Within LAK, Ac2ZnHg (Fm-3m) (remark: doubtful: it includes the strain energy of another functional's geometry) is found to have a formation energy per atom of -0.3 eV atom⁻¹.
KNbO3 (Amm2) (started as Pm) was studied in PBE (remark: without LO-TO splitting), where its highest Γ-point phonon frequency equals 604 cm-1. Measurements on KNbO3 (Amm2) find a highest zone-centre phonon of 600 cm⁻¹ (orthorhombic perovskite, ceramic, 300 K, Raman).
Mg3ZnCd2S3Se3 (Cm, #8) was studied in r²SCAN, where its unit-cell parameter a equals 7.129 Å, its b lattice parameter equals 12.37 Å, its lattice parameter c equals 7.108 Å, its calculated density equals 3.912 g cm⁻³, its average nearest-neighbor distance ⟨dNN⟩ equals 2.459 Å and its β angle of the conventional unit cell equals 109.4 deg.
Within rev-vdW-DF2, 1T-platinum(IV) selenide is found to have a lowest q = 0 optical phonon frequency ν_opt (minus sign if imaginary) of 163.1 cm-1.
HfZr3O8 (P-4m2, #115) was studied in PBE0@PBE, where its calculated Eg equals 6.9 eV.
Within rev-vdW-DF2, Ag2PbBiI (P3m1) is found to have a calculated density of 8.107 g cm⁻³, an average nearest-neighbor distance ⟨dNN⟩ of 2.947 Å, a unit-cell parameter a of 4.682 Å, a lattice parameter c of 8.187 Å and a mean distance d_avg of the 7 nearest atoms from the Bi site of 3.001 Å.
CdHgS2 (Cm, #8) (+1% uniaxial strain parallel to [100]) was studied in PBEsol (remark: doubtful: the gap is so narrow that the bands may be inverted), where its directional harmonic mean hole mass ⟨1/mh*⟩⁻¹ equals 0.103 mₑ.
Within PBE, anatase hafnium(IV) oxide is found to have a Hill-averaged shear modulus GH of 47.62 GPa, an aggregate Young's modulus Y (VRH) of 131.2 GPa, an energy per atom referenced to the P42/nmc structure of -57.61 meV atom⁻¹, a ν_VRH of 0.378 and a longitudinal wave speed cL in a polycrystal of 5.466 km/s. In experiments on HfO2 (P21/c), the shear modulus is 109.2 GPa (powder, sonic resonance at room temperature). In experiments on HfO2 (monoclinic, P21/c), the Young's modulus is 240 GPa (298 K). In experiments on HfO2 (phase not stated), the Poisson's ratio is 0.25 (bulk value).
Within SevenNet-l3i5 (machine-learned potential), Zn3SeTe2 (P6_3mc, #186) is found to have a Hill-averaged shear modulus GH of 19.59 GPa, an aggregate Young's modulus Y (VRH) of 51.64 GPa, a C11 of 74.03 GPa, a C12 of 38.71 GPa, a C13 of 27.71 GPa and a C33 of 89.41 GPa.
Within PET-OMat-S (machine-learned potential), HfSnGe3SiN8 (Pm, #6) is found to have a mean atomic volume of 14 Å³/atom.
Mn3Co3Sn2 (P-4m2) was studied in PBEsol, where its unit-cell parameter a equals 3.725 Å, its lattice parameter c equals 7.692 Å, its calculated density equals 9.011 g cm⁻³, its average nearest-neighbor distance ⟨dNN⟩ equals 2.634 Å, its minimum first-shell distance around Sn equals 2.634 Å and its first-shell Sn bond distance (max.) equals 2.711 Å.
Within PBEsol, Pt2AgZn (Pmmm, #47) (-1% (100) biaxial strain) is found to have a mean atomic volume of 15 Å³/atom.
Mg2ZnO3 (P-3m1, #164) (+3% (0001) biaxial strain) was studied in revTPSS, where its E_strain equals 16.22 meV atom⁻¹ and its average in-plane stress (tensile positive) equals 9.820 GPa.
Within PBEsol, Bi2Os2O7 pyrochlore (+0.75% (001) biaxial strain) is found to have a mean atomic volume of 13 Å³/atom.
Within r²SCAN, MgZn2Te3 (Cm, #8) (+2% uniaxial strain parallel to [100]) is found to have an E_strain of 2.025 meV atom⁻¹ and a σ_uniaxial (tensile > 0) of 1.071 GPa.
Within SevenNet-0 (machine-learned potential), Sn2Ge3Si7 (P3m1, #156) is found to have a mean atomic volume of 23 Å³/atom.
Within PBEsol, zinc-blende ZnS (F-43m) is found to have a mean atomic volume of 19 Å³/atom. Measurements on it find a volume of 20.51 Å³/atom (diffraction).
Within GFN1-xTB (tight binding), InAlPAs (P3m1, #156) (+4.5% uniaxial deformation along [11-20], cell otherwise fixed) is found to have an E_strain of 12.59 meV atom⁻¹ and a σ_uniaxial (tensile > 0) of 3.745 GPa.
Within PBEsol, CoVS4 (Cmmm, #65) is found to have a calculated Eg of 0.0 eV.
Within rev-vdW-DF2, 1T-TiSe2 (P-3m1) is found to have a unit-cell parameter a of 3.520 Å, a lattice parameter c of 5.981 Å, a calculated density of 5.324 g cm⁻³, an average nearest-neighbor distance ⟨dNN⟩ of 2.555 Å, a minimum first-shell distance around Se of 2.555 Å and a first-shell Se bond distance (max.) of 2.555 Å. Measurements on it find a = 3.54, c = 5.99 Å (CdI2 type (C6)) and a density of 5.26 g/cm³ (hexagonal).
Gd2SiMoO8 (I-4) (+0.75% biaxial strain in the (001) plane) was studied in PBEsol, where its unit-cell parameter a equals 5.103 Å, its lattice parameter c equals 10.99 Å, its calculated density equals 6.574 g cm⁻³, its average nearest-neighbor distance ⟨dNN⟩ equals 1.831 Å, its minimum first-shell distance around O equals 1.675 Å and its first-shell O bond distance (max.) equals 1.783 Å.
2H-tungsten(IV) selenide (-0.8% uniaxial strain parallel to [1-100]) was studied in PBE+D3(BJ), where its E_strain equals 0.846 meV atom⁻¹ and its σ_uniaxial (tensile > 0) equals -1.591 GPa.
Within r²SCAN, Sn3GeSi2N8 (Pm) (at 6 GPa) is found to have a me* of 0.28 mₑ.
KAlF4 (potassium aluminium tetrafluoride) (I-4m2, #119) was studied in LDA, where its directional harmonic mean hole mass ⟨1/mh*⟩⁻¹ equals 3.151 mₑ, its Hill-averaged shear modulus GH equals 18.25 GPa, its aggregate Young's modulus Y (VRH) equals 46.91 GPa, its C11 equals 72.20 GPa and its C12 equals 20.39 GPa.